Relaxed structures from a DFT study of interstitial Au in InSe (R3m)

They can include metastable forms and reference structures, such as a clean host or a free molecule. Learned potentials proposed many of the starting structures, and made any amorphous part.

A periodic cell (AuIn64Se64, charge +1), relaxed in r2SCAN+rVV10:
129
Lattice="-16.0767 0 0 -8.0384 -13.9229 0 -8.0384 -4.641 16.8348" pbc="T T T"
In -19.9 -13.812 0.035
In -2.018 -3.483 0.026
In -8.245 -13.809 0.181
In -14.075 -3.713 0.182
In -18.094 -10.451 2.75
In -20.076 -13.911 2.813
In -16.089 -13.925 2.75
In -12.082 -13.93 2.777
In -22.118 -10.459 2.768
In -14.076 -10.446 2.757
In -10.054 -10.443 2.771
In -20.105 -6.973 2.758
In -16.097 -6.974 2.775
In -12.06 -6.963 2.772
In -8.048 -6.967 2.752
In -18.096 -3.487 2.813
In -10.067 -3.486 2.769
In -6.043 -3.484 2.757
In -24.203 -13.889 2.938
In -14.082 -3.568 2.939
Se -16.087 -11.609 4.023
Se -12.069 -11.604 4.032
Se -18.104 -8.144 4.031
Se -14.075 -8.127 4.029
Se -10.051 -8.124 4.034
Se -6.04 -8.131 4.021
Se -4.047 -4.657 4.035
Se -8.05 -4.648 4.023
Se -14.072 -1.16 4.03
Se -6.057 -1.166 4.031
Se -20.099 -11.589 4.052
Se -8.051 -11.542 4.113
Se -16.137 -4.691 4.127
Se -12.013 -4.68 4.115
Se -10.038 -1.172 4.051
Se -2.086 -1.187 4.125
Se -20.034 -6.998 7.029
Se -6.025 -3.423 7.033
Se -24.112 -13.927 7.131
Se -20.098 -13.931 7.126
Se -16.081 -13.921 7.122
Se -12.065 -13.913 7.113
Se -22.078 -10.467 7.072
Se -18.078 -10.457 7.123
Se -14.073 -10.453 7.122
Se -10.083 -10.468 7.083
Se -16.066 -6.981 7.112
Se -12.092 -6.987 7.08
Se -8.052 -6.977 7.129
Se -18.087 -3.486 7.122
Se -14.064 -3.483 7.133
Se -10.049 -3.454 7.073
In -5.96 -5.772 8.201
In -8.038 -9.347 8.302
In -10.098 -5.78 8.3
In -22.098 -12.762 8.394
In -18.088 -12.772 8.399
In -14.072 -12.767 8.396
In -10.056 -12.771 8.388
In -20.095 -9.285 8.363
In -16.076 -9.291 8.397
In -12.063 -9.289 8.383
In -18.074 -5.816 8.37
In -14.07 -5.814 8.388
In -16.079 -2.325 8.397
In -12.047 -2.324 8.395
In -8.035 -2.328 8.367
In -4.022 -2.312 8.37
In -21.92 -5.703 10.954
In -24.107 -9.528 11.071
In -10.25 -5.684 11.069
In -16.076 -16.255 11.154
In -28.126 -16.23 11.158
In -24.111 -16.244 11.18
In -20.103 -16.229 11.186
In -26.138 -12.782 11.178
In -22.092 -12.786 11.185
In -18.087 -12.773 11.184
In -14.074 -12.767 11.18
In -20.096 -9.286 11.152
In -16.076 -9.293 11.181
In -12.059 -9.287 11.171
In -18.064 -5.808 11.157
In -14.083 -5.812 11.178
Se -8.041 -6.972 11.886
Se -16.077 -13.946 12.447
Se -18.099 -10.444 12.444
Se -20.106 -6.953 12.406
Se -18.089 -3.488 12.431
Se -14.065 -3.491 12.448
Se -6.021 -3.508 12.406
Se -24.118 -13.923 12.45
Se -20.091 -13.927 12.473
Se -12.065 -13.932 12.454
Se -22.09 -10.454 12.459
Se -10.055 -10.456 12.46
Se -14.062 -10.446 12.455
Se -16.082 -6.971 12.454
Se -12.067 -6.969 12.461
Se -10.047 -3.476 12.459
Au -23.136 -6.399 14.002
Se -20.098 -16.251 15.549
Se -28.14 -16.23 15.507
Se -24.118 -16.244 15.527
Se -26.134 -12.761 15.524
Se -18.097 -12.765 15.525
Se -14.077 -12.776 15.539
Se -16.092 -9.286 15.536
Se -18.076 -5.816 15.508
Se -14.071 -5.809 15.525
Se -16.089 -16.271 15.555
Se -22.114 -12.758 15.551
Se -24.119 -9.276 15.579
Se -20.126 -9.273 15.556
Se -12.051 -9.278 15.556
Se -10.049 -5.803 15.581
Se -22.15 -5.825 16.119
In -26.121 -15.071 16.795
In -22.111 -15.085 16.809
In -18.096 -15.069 16.814
In -14.075 -15.095 16.813
In -24.139 -11.621 16.82
In -20.092 -11.611 16.815
In -16.087 -11.608 16.803
In -12.066 -11.61 16.808
In -18.097 -8.126 16.814
In -14.08 -8.126 16.807
In -16.065 -4.641 16.795
In -12.089 -4.647 16.822

A periodic cell (AuIn64Se64, charge -1), relaxed in r2SCAN+rVV10:
129
Lattice="-16.0767 0 0 -8.0384 -13.9229 0 -8.0384 -4.641 16.8348" pbc="T T T"
In -24.108 -13.918 2.757
In -20.101 -13.919 2.757
In -16.076 -13.924 2.761
In -12.056 -13.922 2.759
In -22.105 -10.449 2.757
In -18.093 -10.446 2.768
In -14.066 -10.443 2.764
In -10.039 -10.446 2.766
In -20.096 -6.961 2.76
In -16.077 -6.96 2.762
In -12.054 -6.96 2.763
In -8.036 -6.961 2.759
In -18.085 -3.479 2.759
In -14.066 -3.471 2.767
In -10.046 -3.479 2.759
In -6.027 -3.481 2.762
Se -20.103 -11.607 4.037
Se -16.078 -11.605 4.031
Se -12.054 -11.604 4.031
Se -8.032 -11.606 4.037
Se -18.088 -8.121 4.03
Se -14.066 -8.121 4.032
Se -10.044 -8.122 4.03
Se -6.028 -8.127 4.027
Se -16.077 -4.638 4.029
Se -12.055 -4.638 4.03
Se -8.037 -4.641 4.033
Se -4.017 -4.641 4.033
Se -14.067 -1.152 4.036
Se -10.051 -1.158 4.028
Se -6.027 -1.16 4.033
Se -2.005 -1.158 4.028
Se -18.155 -10.482 7.022
Se -9.983 -10.485 7.027
Se -14.066 -3.408 7.023
Se -20.094 -13.929 7.146
Se -16.087 -13.927 7.137
Se -12.049 -13.919 7.144
Se -14.067 -10.49 7.068
Se -20.103 -6.973 7.14
Se -8.033 -6.973 7.146
Se -16.117 -6.944 7.073
Se -12.019 -6.941 7.07
Se -18.085 -3.475 7.141
Se -10.048 -3.478 7.142
Se -6.026 -3.482 7.132
Se -24.119 -13.928 7.151
Se -22.111 -10.442 7.15
In -16.131 -9.315 8.349
In -12.005 -9.315 8.346
In -14.07 -5.745 8.349
In -22.105 -12.767 8.405
In -18.091 -12.732 8.394
In -14.073 -12.75 8.396
In -10.043 -12.733 8.405
In -20.073 -9.304 8.398
In -8.067 -9.304 8.406
In -18.077 -5.811 8.396
In -10.061 -5.812 8.399
In -6.028 -5.806 8.403
In -16.046 -2.34 8.397
In -12.085 -2.338 8.396
In -8.04 -2.32 8.401
In -4.015 -2.316 8.402
Au -14.062 -8.129 9.786
In -24.08 -16.265 11.186
In -20.124 -16.263 11.186
In -28.126 -16.244 11.18
In -16.077 -16.242 11.178
In -22.103 -12.768 11.186
In -26.118 -12.732 11.194
In -18.09 -12.734 11.184
In -14.066 -12.748 11.179
In -24.136 -9.306 11.195
In -20.067 -9.304 11.187
In -16.141 -9.32 11.217
In -11.988 -9.329 11.219
In -22.104 -5.807 11.18
In -18.074 -5.813 11.179
In -10.06 -5.812 11.181
In -14.065 -5.732 11.218
Se -24.117 -13.935 12.438
Se -20.088 -13.933 12.437
Se -16.082 -13.924 12.438
Se -12.051 -13.926 12.441
Se -22.099 -10.442 12.442
Se -20.099 -6.971 12.441
Se -8.034 -6.969 12.443
Se -18.079 -3.481 12.44
Se -10.047 -3.478 12.439
Se -6.026 -3.482 12.449
Se -14.068 -10.481 12.496
Se -16.108 -6.944 12.494
Se -12.022 -6.949 12.495
Se -22.102 -17.329 12.568
Se -26.049 -10.487 12.574
Se -18.154 -10.488 12.564
Se -28.135 -16.245 15.539
Se -20.092 -16.242 15.55
Se -16.077 -16.245 15.54
Se -22.106 -12.764 15.544
Se -18.087 -12.768 15.549
Se -14.067 -12.766 15.541
Se -20.1 -9.28 15.55
Se -16.077 -9.283 15.542
Se -12.058 -9.283 15.543
Se -22.106 -5.801 15.541
Se -18.089 -5.801 15.543
Se -14.068 -5.803 15.543
Se -10.046 -5.801 15.541
Se -24.12 -16.243 15.55
Se -26.125 -12.771 15.551
Se -24.11 -9.278 15.55
In -26.131 -15.089 16.823
In -22.106 -15.085 16.815
In -18.081 -15.087 16.82
In -14.067 -15.085 16.811
In -24.116 -11.602 16.814
In -20.096 -11.603 16.814
In -16.075 -11.603 16.811
In -12.059 -11.603 16.812
In -22.105 -8.115 16.822
In -18.085 -8.121 16.812
In -14.068 -8.123 16.813
In -10.049 -8.12 16.812
In -20.097 -4.64 16.812
In -16.077 -4.643 16.813
In -12.057 -4.643 16.811
In -8.038 -4.641 16.812

A periodic cell (AuIn64Se64, atomic moments summing to 0.6 μB), relaxed in r2SCAN+rVV10:
129
Lattice="-16.0767 0 0 -8.0384 -13.9229 0 -8.0384 -4.641 16.8348" pbc="T T T"
In -24.111 -13.92 2.765
In -20.098 -13.92 2.764
In -16.077 -13.922 2.763
In -12.056 -13.922 2.763
In -22.105 -10.446 2.764
In -18.09 -10.444 2.758
In -14.066 -10.445 2.762
In -10.043 -10.443 2.758
In -20.096 -6.962 2.763
In -16.079 -6.959 2.762
In -12.054 -6.96 2.762
In -8.037 -6.962 2.762
In -18.086 -3.48 2.763
In -14.067 -3.476 2.758
In -10.047 -3.48 2.763
In -6.028 -3.48 2.766
Se -20.095 -11.602 4.038
Se -16.08 -11.601 4.031
Se -12.053 -11.601 4.031
Se -8.038 -11.602 4.038
Se -18.086 -8.125 4.031
Se -14.067 -8.121 4.029
Se -10.046 -8.125 4.031
Se -6.028 -8.124 4.034
Se -16.074 -4.638 4.032
Se -12.059 -4.638 4.03
Se -8.039 -4.643 4.035
Se -4.017 -4.642 4.035
Se -14.066 -1.161 4.038
Se -10.049 -1.159 4.034
Se -6.028 -1.159 4.035
Se -2.008 -1.159 4.033
Se -14.075 -10.497 7.023
Se -16.13 -6.93 7.028
Se -12.005 -6.932 7.025
Se -24.117 -13.924 7.121
Se -20.099 -13.925 7.121
Se -16.081 -13.924 7.124
Se -12.059 -13.925 7.126
Se -18.128 -10.466 7.091
Se -10.008 -10.464 7.09
Se -22.106 -10.444 7.121
Se -20.104 -6.961 7.125
Se -8.034 -6.962 7.126
Se -18.09 -3.478 7.125
Se -10.046 -3.475 7.125
Se -6.029 -3.478 7.117
Se -14.07 -3.44 7.091
In -16.095 -9.285 8.3
In -12.047 -9.29 8.291
In -14.067 -5.793 8.299
In -22.108 -12.764 8.393
In -18.092 -12.769 8.393
In -14.07 -12.752 8.388
In -10.048 -12.768 8.393
In -20.104 -9.28 8.394
In -8.032 -9.281 8.394
In -18.086 -5.803 8.39
In -10.051 -5.801 8.389
In -6.03 -5.795 8.394
In -16.081 -2.318 8.394
In -12.057 -2.318 8.393
In -8.036 -2.319 8.394
In -4.022 -2.32 8.394
Au -14.06 -8.132 9.786
In -28.135 -16.241 11.179
In -24.116 -16.24 11.179
In -20.09 -16.239 11.179
In -16.072 -16.243 11.178
In -26.119 -12.77 11.179
In -22.103 -12.764 11.18
In -18.088 -12.768 11.179
In -14.067 -12.754 11.181
In -24.105 -9.28 11.18
In -20.103 -9.28 11.18
In -22.103 -5.796 11.179
In -18.082 -5.801 11.183
In -10.05 -5.804 11.181
In -16.09 -9.289 11.275
In -12.033 -9.287 11.273
In -14.064 -5.787 11.269
Se -16.077 -13.925 12.447
Se -12.055 -13.923 12.447
Se -20.098 -6.961 12.449
Se -8.032 -6.96 12.447
Se -18.087 -3.475 12.449
Se -10.043 -3.479 12.447
Se -22.103 -17.359 12.483
Se -24.112 -13.924 12.453
Se -20.095 -13.924 12.454
Se -26.078 -10.469 12.484
Se -18.128 -10.465 12.483
Se -14.061 -10.496 12.542
Se -22.105 -10.445 12.454
Se -16.124 -6.931 12.542
Se -12.005 -6.931 12.546
Se -6.026 -3.478 12.454
Se -28.138 -16.246 15.536
Se -24.116 -16.245 15.539
Se -20.096 -16.245 15.538
Se -16.075 -16.246 15.537
Se -26.127 -12.764 15.539
Se -22.107 -12.763 15.542
Se -18.086 -12.764 15.539
Se -14.067 -12.768 15.544
Se -24.115 -9.28 15.538
Se -20.097 -9.281 15.539
Se -16.078 -9.282 15.541
Se -12.057 -9.282 15.542
Se -22.107 -5.798 15.536
Se -18.091 -5.799 15.544
Se -14.067 -5.801 15.542
Se -10.045 -5.799 15.543
In -26.129 -15.086 16.806
In -22.106 -15.086 16.81
In -18.084 -15.086 16.806
In -14.067 -15.088 16.813
In -24.118 -11.601 16.809
In -20.095 -11.601 16.81
In -16.076 -11.604 16.81
In -12.058 -11.603 16.811
In -22.106 -8.117 16.806
In -18.088 -8.121 16.811
In -14.068 -8.122 16.812
In -10.047 -8.121 16.811
In -20.101 -4.639 16.813
In -16.078 -4.641 16.811
In -12.056 -4.641 16.811
In -8.036 -4.64 16.813

A periodic cell (AuIn24Se24, charge +1), relaxed in r2SCAN+rVV10:
49
Lattice="-8.0384 2.3205 -8.4174 -2.0096 -8.1217 -8.4174 -10.048 1.1602 8.4174" pbc="T T T"
In -10.097 -5.836 -14.046
Se -10.097 -3.5 -12.807
Se -10.086 -5.794 -9.735
Se -6.073 -5.829 -9.666
Se -12.081 -2.325 -9.692
Se -8.098 -2.313 -9.672
In -16.121 -4.535 -8.63
In -12.079 -4.65 -8.434
In -8.092 -4.65 -8.427
In -4.077 -4.625 -8.424
In -6.051 -1.188 -8.43
In -10.093 -1.116 -8.424
Au -16.089 -2.293 -7.034
In -12.086 -4.657 -5.665
In -4.063 -4.623 -5.652
In -6.04 -1.192 -5.652
In -10.086 -1.116 -5.653
In -8.084 -4.65 -5.646
In -12.054 2.29 -5.643
In -16.12 -4.526 -5.432
In -18.029 -1.22 -5.43
In -14.202 -1.218 -5.386
Se -14.091 -5.804 -4.378
Se -10.094 -5.818 -4.377
Se -6.052 -5.82 -4.398
Se -12.066 -2.339 -4.384
Se -8.081 -2.307 -4.405
Se -6.061 1.132 -4.369
Se -14.097 1.183 -4.368
Se -4.06 -2.34 -4.322
Se -10.076 1.155 -4.309
Se -16.127 -2.33 -3.859
Se -8.097 -4.654 -1.777
Se -12.115 -4.66 -1.253
Se -14.082 -1.158 -1.296
Se -2.036 -1.151 -1.322
Se -10.094 -1.143 -1.26
Se -6.06 -1.136 -1.302
Se -16.131 2.304 -1.272
Se -12.091 2.305 -1.265
In -6.169 -3.525 -0.256
In -9.997 -3.536 -0.221
In -12.119 -0.011 0.028
In -8.067 0.023 -0.027
In -4.028 -0.031 0
In -0.054 -0.024 0.009
In -8.065 0.005 2.744
In -12.13 -0.022 2.8
Se -10.067 -1.149 4.035

A periodic cell (AuIn24Se24, charge +1), relaxed in r2SCAN+rVV10:
49
Lattice="-8.0384 2.3205 -8.4174 -2.0096 -8.1217 -8.4174 -10.048 1.1602 8.4174" pbc="T T T"
In -9.987 -5.854 -14.101
Se -10.019 -3.537 -12.814
Se -10.012 -5.782 -9.772
Se -6.005 -5.818 -9.762
Se -8.012 -2.37 -9.691
Se -12.045 -2.338 -9.747
In -12.021 -4.652 -8.472
In -10.038 -1.193 -8.457
In -16.07 -4.67 -8.422
In -7.991 -4.693 -8.437
In -4.024 -4.692 -8.436
In -12.019 -4.669 -5.703
In -7.964 -4.676 -5.66
In -4.002 -4.694 -5.66
In -14.032 -1.186 -5.695
In -10.024 -1.193 -5.678
In -6.005 -1.164 -5.674
In -16.063 -4.677 -5.65
In -18.065 -1.108 -5.485
Se -14.014 -5.831 -4.414
Se -12.041 -2.365 -4.422
Se -3.986 -2.353 -4.435
Se -16.029 -2.34 -4.399
Se -7.996 -2.349 -4.41
Se -5.992 1.126 -4.36
Se -10.016 1.15 -4.437
Se -5.989 -5.827 -4.337
Se -10.004 -5.75 -4.344
Se -13.96 1.096 -4.342
Se -10.128 -1.205 -1.801
Se -12.045 -4.667 -1.282
Se -8.02 -4.669 -1.284
Se -14.037 -1.197 -1.25
Se -5.97 -1.192 -1.342
Se -2.01 -1.173 -1.278
Se -16.033 2.297 -1.318
Se -12.036 2.295 -1.265
In -8.13 -0.078 -0.401
In -10.033 -3.373 -0.204
In -11.922 -0.085 -0.144
In -6.003 -3.497 -0.046
In -16.06 -0.012 -0.028
In -4.013 0.017 -0.031
In -18.048 3.438 -0.04
Au -9.752 -1.129 1.434
In -3.989 0.02 2.743
In -11.947 -0.069 2.866
In -8.068 -0.064 3.207
Se -10.119 -1.221 4.503

A periodic cell (AuIn24Se24, charge -1), relaxed in r2SCAN+rVV10 with forces of up to 0.15 eV/Å left:
49
Lattice="-8.0384 2.3205 -8.4174 -2.0096 -8.1217 -8.4174 -10.048 1.1602 8.4174" pbc="T T T"
In -10.058 -5.743 -14.135
Se -10.058 -3.417 -12.874
Se -10.067 -5.846 -9.865
Se -12.072 -2.305 -9.89
Se -6.099 -5.777 -9.758
Se -8.08 -2.293 -9.781
In -10.101 -1.077 -8.628
In -16.015 -4.679 -8.55
In -8.188 -4.64 -8.533
In -13.996 -1.194 -8.502
In -6.095 -1.145 -8.476
In -12.078 -5.863 -7.925
Au -11.655 -3.203 -7.478
In -16.053 -4.598 -5.765
In -8.078 -4.59 -5.746
In -4.021 -4.555 -5.731
In -10.174 -1.187 -5.745
In -14.033 -1.095 -5.683
In -6.049 -1.116 -5.705
In -11.972 -4.359 -5.154
Se -6.031 -5.733 -4.488
Se -16.086 -2.284 -4.485
Se -8.091 -2.27 -4.479
Se -3.986 -2.227 -4.497
Se -14.127 1.24 -4.468
Se -10.048 1.209 -4.496
Se -6.016 1.221 -4.474
Se -14.091 -5.755 -4.403
Se -9.945 -5.804 -4.311
Se -12.104 -1.926 -4.043
Se -14.244 -1.2 -1.434
Se -5.953 -1.231 -1.44
Se -2.015 -1.053 -1.385
Se -12.065 2.307 -1.441
Se -12.08 -4.603 -1.346
Se -8.024 -4.631 -1.317
Se -10.036 -1.154 -1.336
Se -16.101 2.331 -1.337
In -12.203 -0.039 -0.238
In -7.915 -0.026 -0.178
In -12.054 -6.923 -0.075
In -14.135 -3.468 -0.093
In -10.045 -3.468 -0.089
In -4.065 0.024 -0.087
In -12.017 0.128 2.543
In -8.069 0.129 2.59
In -10.058 -3.434 2.681
In -4.055 0.039 2.706
Se -10.057 -1.073 3.864

A periodic cell (AuIn24Se24, atomic moments summing to 0.6 μB), relaxed in r2SCAN+rVV10:
49
Lattice="-8.0384 2.3205 -8.4174 -2.0096 -8.1217 -8.4174 -10.048 1.1602 8.4174" pbc="T T T"
In -9.997 -5.787 -13.888
Se -10.046 -3.428 -12.715
Se -10.039 -5.792 -9.661
Se -12.083 -2.313 -9.653
Se -6.047 -5.79 -9.644
Se -8.041 -2.33 -9.65
In -10.057 -0.98 -8.612
In -16.119 -4.621 -8.393
In -12.043 -4.63 -8.38
In -4.025 -4.637 -8.411
In -14.087 -1.169 -8.365
In -6.046 -1.153 -8.386
In -8.057 -4.64 -8.345
Au -10.004 1.174 -6.921
In -4.018 -4.666 -5.638
In -16.093 -4.627 -5.618
In -12.035 -4.639 -5.602
In -8.037 -4.641 -5.566
In -18.078 -1.183 -5.619
In -14.08 -1.188 -5.58
In -6.048 -1.168 -5.61
In -10.047 -1.221 -5.512
In -12.11 2.32 -5.532
Se -14.07 -5.781 -4.38
Se -4.038 -2.35 -4.378
Se -10.041 -5.815 -4.309
Se -6.006 -5.788 -4.311
Se -16.093 -2.334 -4.309
Se -12.09 -2.35 -4.279
Se -7.999 -2.339 -4.269
Se -14.099 1.116 -4.29
Se -5.969 1.12 -4.282
Se -10.058 1.145 -4.078
Se -2.046 -1.164 -1.887
Se -12.073 -4.622 -1.282
Se -8.043 -4.637 -1.259
Se -16.094 2.312 -1.256
Se -10.049 -1.162 -1.215
Se -6.036 -1.181 -1.229
Se -14.08 -1.147 -1.244
Se -12.07 2.34 -1.213
In -3.873 -0.089 -0.181
In -0.185 -0.078 -0.244
In -10.058 -3.505 0.021
In -12.069 0.006 0.035
In -8.026 0.014 0.033
In -12.066 -0.007 2.815
In -8.017 0 2.808
Se -10.029 -1.173 4.04

A periodic cell (AuIn24Se24, atomic moments summing to 0.7 μB), relaxed in r2SCAN+rVV10:
49
Lattice="-8.0384 2.3205 -8.4174 -2.0096 -8.1217 -8.4174 -10.048 1.1602 8.4174" pbc="T T T"
In -10.089 -5.731 -14.101
Se -10.074 -3.404 -12.86
Se -5.883 -5.715 -10.113
Se -10.265 -5.76 -10.022
Se -8.071 -2.217 -9.773
Se -12.089 -2.267 -9.674
In -8.067 -4.702 -8.95
In -12.053 -4.617 -8.458
In -4.137 -4.621 -8.454
In -16.143 -4.614 -8.444
In -10.084 -1.128 -8.434
Au -7.875 -6.553 -7.052
In -16.129 -4.602 -5.671
In -12.053 -4.631 -5.658
In -10.1 -1.161 -5.678
In -14.112 -1.079 -5.661
In -6.051 -1.134 -5.668
In -4.136 -4.617 -5.643
In -8.099 -4.734 -5.13
Se -10.126 1.198 -4.497
Se -14.109 -5.774 -4.449
Se -16.11 -2.279 -4.416
Se -12.11 -2.292 -4.415
Se -4.032 -2.272 -4.404
Se -6.086 1.198 -4.41
Se -8.074 -2.239 -4.35
Se -14.146 1.125 -4.214
Se -10.295 -5.795 -4.06
Se -5.873 -5.728 -3.997
Se -6.129 -1.185 -1.481
Se -12.108 -4.552 -1.272
Se -8.072 -4.606 -1.278
Se -14.101 -1.133 -1.298
Se -10.032 -1.08 -1.27
Se -16.139 2.351 -1.304
Se -12.103 2.356 -1.251
Se -2.07 -1.107 -1.239
In -4.178 0.155 -0.268
In -7.967 0.172 -0.116
In -12.091 -6.882 -0.036
In -10.077 -3.412 -0.04
In -6.072 -3.393 -0.034
In -16.098 0.034 -0.033
In -12.088 0.014 -0.035
In -10.06 -3.423 2.721
In -12.069 0.02 2.728
In -7.952 0.164 2.838
In -4.178 0.157 2.974
Se -10.024 -1.103 3.965

A periodic cell (AuIn24Se24, charge +1), relaxed in r2SCAN+rVV10:
49
Lattice="-8.0384 2.3205 -8.4174 -2.0096 -8.1217 -8.4174 -10.048 1.1602 8.4174" pbc="T T T"
In -10.016 -5.795 -14.123
Se -9.968 -3.532 -12.733
Se -11.999 -2.343 -9.784
Se -10.006 -5.821 -9.726
Se -8.01 -2.371 -9.731
Se -5.999 -5.778 -9.155
In -16.059 -4.749 -8.668
In -12.052 -4.661 -8.497
In -10.005 -1.176 -8.48
In -8.216 -4.556 -8.274
In -16.051 -4.872 -5.916
In -13.82 -1.06 -5.784
In -12.044 -4.655 -5.7
In -9.976 -1.169 -5.677
In -6.015 -1.204 -5.66
In -12.02 2.294 -5.623
In -8.096 -4.625 -5.516
In -3.936 -4.614 -5.509
Se -16.021 -2.341 -4.97
Se -5.982 1.158 -4.464
Se -14.066 -5.8 -4.439
Se -6.006 -5.813 -4.401
Se -11.992 -2.335 -4.407
Se -14.043 1.137 -4.364
Se -9.983 1.15 -4.399
Se -10.099 -5.853 -4.34
Se -8.006 -2.294 -4.309
Se -3.967 -2.264 -4.345
Au -16.026 -3.491 -2.86
Se -12.086 -4.65 -1.374
Se -10.011 -1.16 -1.361
Se -6.016 -1.157 -1.387
Se -1.975 -1.183 -1.357
Se -16.122 2.242 -1.398
Se -11.981 2.278 -1.437
Se -8.015 -4.659 -1.332
Se -14.044 -1.193 -1.291
In -10.058 -3.493 -0.136
In -5.972 -3.491 -0.139
In -12.011 0.006 -0.08
In -8.01 -0.024 -0.05
In -4.002 -0.245 0.012
In -16.064 -0.034 -0.032
In -13.834 -3.392 0.146
In -10.219 -3.414 2.64
In -12.017 -0.002 2.719
In -8.009 -0.026 2.747
Se -10.027 -1.187 4.013
In -10.025 1.16 8.337

A periodic cell (AuIn24Se24, charge +1), relaxed in HSE06:
49
Lattice="-8.0384 2.3205 -8.4174 -2.0096 -8.1217 -8.4174 -10.048 1.1602 8.4174" pbc="T T T"
In -10.02 -5.738 -14.101
Se -9.989 -3.466 -12.749
Se -12.002 -2.305 -9.843
Se -10.026 -5.757 -9.707
Se -6.006 -5.721 -9.698
Se -8.028 -2.272 -9.697
In -16.082 -4.684 -8.54
In -12.055 -4.579 -8.508
In -10.075 -1.126 -8.483
In -8.032 -4.589 -8.435
In -4.016 -4.814 -8.259
In -6.23 -1.005 -8.273
In -13.864 -1.032 -5.933
In -16.074 -4.841 -5.771
In -12.068 -4.602 -5.721
In -8.048 -4.605 -5.656
In -10.025 -1.125 -5.695
In -4.036 -4.684 -5.501
In -6.117 -1.091 -5.513
Se -16.05 -2.278 -4.999
Se -10.075 -5.796 -4.465
Se -12.064 -2.276 -4.476
Se -4.003 -2.265 -4.451
Se -14.055 1.142 -4.476
Se -10.035 1.214 -4.471
Se -14.048 -5.744 -4.388
Se -6.094 -5.798 -4.336
Se -8.101 -2.318 -4.334
Se -6.026 1.258 -4.34
Au -15.091 -1.711 -2.865
Se -10.036 -1.1 -1.389
Se -6.02 -1.069 -1.422
Se -12.029 2.357 -1.386
Se -12.119 -4.592 -1.341
Se -8.078 -4.63 -1.271
Se -2.009 -1.109 -1.284
Se -16.114 2.317 -1.341
Se -14.108 -1.135 -0.741
In -5.969 -3.413 -0.259
In -12.044 -6.901 -0.059
In -10.114 -3.409 -0.124
In -8.015 0.019 -0.089
In -4.048 0.046 -0.073
In -11.859 0.152 -0.005
In -10.239 -3.33 2.646
In -8.031 0.002 2.699
In -4.029 0.064 2.72
In -12.007 0.064 2.779
Se -10.019 -1.127 4.027

A periodic cell (AuIn24Se24, net moment 1 μB), relaxed in HSE06:
49
Lattice="-8.0384 2.3205 -8.4174 -2.0096 -8.1217 -8.4174 -10.048 1.1602 8.4174" pbc="T T T"
In -10.042 -5.817 -14.072
Se -9.993 -3.522 -12.787
Se -6.052 -5.841 -9.793
Se -8.085 -2.292 -9.785
Se -10.097 -5.831 -9.736
Se -12.068 -2.32 -9.692
In -8.073 -4.645 -8.532
In -16.079 -4.638 -8.423
In -12.067 -4.644 -8.449
In -10.046 -1.165 -8.449
Au -6.019 -3.501 -7.052
In -12.06 -4.635 -5.674
In -14.058 -1.152 -5.663
In -10.035 -1.163 -5.666
In -16.068 -4.63 -5.644
In -8.06 -4.648 -5.563
In -3.977 -4.648 -5.57
In -6.029 -1.147 -5.573
Se -14.053 -5.796 -4.409
Se -10.092 -5.827 -4.381
Se -16.058 -2.307 -4.399
Se -12.048 -2.32 -4.419
Se -14.059 1.169 -4.421
Se -10.052 1.157 -4.417
Se -6.014 1.199 -4.364
Se -6.017 -5.846 -4.327
Se -8.081 -2.295 -4.316
Se -3.968 -2.297 -4.316
Se -14.018 -1.136 -1.375
Se -12.018 -4.674 -1.306
Se -8.041 -4.647 -1.272
Se -10.062 -1.17 -1.272
Se -6.031 -1.167 -1.279
Se -2.01 -1.157 -1.268
Se -12.072 2.32 -1.265
Se -16.075 2.36 -1.295
In -14.054 -3.49 -0.129
In -16.074 0.003 -0.119
In -10.049 -3.486 -0.017
In -6.036 -3.482 -0.022
In -12.071 -0.005 -0.018
In -8.047 -0.012 -0.035
In -4.026 0.017 -0.038
In -0.004 -0.008 -0.012
In -8.036 -0.003 2.74
In -4.015 0.018 2.745
In -10.038 -3.484 2.762
In -12.059 -0.003 2.764
Se -10.033 -1.161 4.004

A periodic cell (AuIn24Se24, charge -1), relaxed in HSE06:
49
Lattice="-8.0384 2.3205 -8.4174 -2.0096 -8.1217 -8.4174 -10.048 1.1602 8.4174" pbc="T T T"
In -10 -5.801 -14.061
Se -9.958 -3.556 -12.705
Se -10.134 -5.842 -9.794
Se -6.052 -5.83 -9.753
Se -8.079 -2.285 -9.769
Se -12.068 -2.317 -9.696
In -12.052 -4.647 -8.453
In -8.106 -4.648 -8.498
In -16.108 -4.648 -8.423
In -10.04 -1.165 -8.448
Au -6.01 -3.502 -7.046
In -12.055 -4.637 -5.673
In -10.027 -1.172 -5.665
In -14.062 -1.144 -5.666
In -8.101 -4.675 -5.623
In -3.92 -4.674 -5.613
In -16.107 -4.647 -5.635
In -6.025 -1.094 -5.619
Se -14.064 -5.793 -4.425
Se -6.017 -5.832 -4.38
Se -16.055 -2.305 -4.413
Se -12.057 -2.314 -4.421
Se -8.062 -2.31 -4.359
Se -3.977 -2.303 -4.356
Se -14.063 1.177 -4.426
Se -10.035 1.158 -4.431
Se -10.139 -5.824 -4.331
Se -6.013 1.234 -4.282
Se -12.007 -4.697 -1.369
Se -8.037 -4.643 -1.258
Se -10.053 -1.186 -1.26
Se -6.037 -1.163 -1.268
Se -1.997 -1.153 -1.262
Se -14.015 -1.142 -1.347
Se -12.079 2.33 -1.252
Se -16.068 2.368 -1.338
In -14.021 -3.504 -0.073
In -16.074 0.021 -0.08
In -12.027 -6.957 -0.024
In -10.083 -3.516 -0.021
In -6.03 -3.48 -0.02
In -12.067 -0.007 -0.022
In -8.052 0.019 -0.032
In -4.021 0.018 -0.037
In -4.007 0.018 2.743
In -10.073 -3.509 2.772
In -12.061 -0.01 2.76
In -8.046 0.029 2.753
Se -10.034 -1.173 3.998
